DFT results

Crystal & Space group & Method & V/N [Å3/atom] & lab value \\
\hline
rock-salt ScAs & No. 225 & SCAN & 20.5 & volume = 20.39 Å³/atom (diffraction) \\
Hf2TiSe6 & No. 148 & PBE+D3(BJ) & 23.0 & - \\
ZrO2 & Pca21 & DFT (LDA) & 10.9 & volume = 11.28 Å³/atom (diffraction) \\
ordered Zr0.5Ti0.5PtSi & No. 31 & DFT-PBE & 15.8 & - \\